According to PBE, Re3Fe3Pt2 [Amm2] (uniaxial [001] strain of -1.5%) has a magnetization M of 0.5 Bohr magnetons per atom.

According to WC, MnCoP [P-62m] (+2.4% biaxial strain parallel to (0001)) has a magnetization M of 1.0 Bohr magnetons per atom. In the lab, unstrained MnCoP (Pnma) shows a net moment of 1.01 μB/atom (from the magnetisation).

According to PBE, TiTaRuCo [P4mm] (+3% biaxial strain in the (110) plane) (remark: doubtful) has a magnetization M of 0.4 Bohr magnetons per atom.

At the revPBE level, Co3Pt2Ni3 [Pm] (uniaxial [010] strain of +1.5%) shows a magnetization M of 1.0 Bohr magnetons per atom.

At the PBE level, Cu3Co [P4/mmm] shows a magnetization M of 0.4 Bohr magnetons per atom.

According to r²SCAN+rVV10, MnAuZn2 [P4/mmm] has a magnetization M of 0.8 Bohr magnetons per atom.

At the PBE level, ScCo4Si [P-6m2] (-2.4% biaxial strain parallel to (0001)) shows a magnetization M of 0.7 Bohr magnetons per atom.

At the PBE level, RbScCuN2 [P-4m2] (+3.6% shear, axes [100] and [001]) shows a magnetization M of 0.1 Bohr magnetons per atom.

At the HSE06 level, spinel MgCr2O4 (remark: not the ground state) shows a magnetization M of 0.9 Bohr magnetons per atom.

According to LDA, Fe4CoPt3 [I4/mmm] (-1.2% biaxial strain in the (001) plane) has a magnetization M of 1.7 Bohr magnetons per atom.

According to LDA, FePt2Ni [P3m1] has a magnetization M of 1.0 Bohr magnetons per atom.

According to PBE, InCrO3 [Pna21] (ferromagnetic (010) planes stacked antiferromagnetically) has a magnetization M of 0.0 Bohr magnetons per atom.